DFT results

orthorhombic Cs2Te (dicesium telluride) [Pnma, orthorhombic] | the study of doping limits (r2SCAN, against HSE06's band edges) | n-type doping limit below the CBM -0.58 eV | p-type pinning energy relative to the VBM 0.10 eV
triclinic Ag2CuAsO4 [P1, triclinic] | a learned potential, harmonic, on a structure that the potential relaxed and DFT didn't | lowest Γ-point optical phonon frequency from a machine-learned potential (negative if imaginary) 63 cm⁻¹ | highest zone-centre mode wavenumber from an ML force field neglecting LO/TO splitting 868 cm⁻¹ | minimum phonon frequency over cell-doubling q-points with a machine-learned interatomic potential (negative values denote imaginary frequencies) 28 cm⁻¹ | imaginary soft-mode frequency from an ML potential (most negative value, 0 if none) 0 cm⁻¹ | highest phonon frequency from a machine-learned interatomic potential 901 cm⁻¹ | first moment of the normalised phonon DOS from a machine-learned potential 305 cm⁻¹
rhombohedral InGeSe(11-20) surface [R-3m, rhombohedral], against: water | band alignment in G0W0 (on r2SCAN's bands) | G0W0 ionization potential 5.46 eV | electron affinity χ at the G_0W_0 level 4.67 eV | G0W0 driving force for photocatalytic hydrogen evolution at pH 7 -0.64 eV | hole driving force for water oxidation (G0W0, pH 7) 0.21 eV | limiting overpotential available for photocatalytic splitting of neutral water from G_0W_0 band edges -0.64 eV
rhombohedral BiSiTe3 [R-3, rhombohedral] | HSE06+D3 | calculated direct gap Eg^dir 1.07 eV | calculated band gap in the presence of spin-orbit coupling 0.17 eV | density ρ 6.63 g cm⁻³ | energy above the convex hull of competing phases -39 meV atom⁻¹ [experiment: band gap = 0.25 eV (infrared absorption edge)]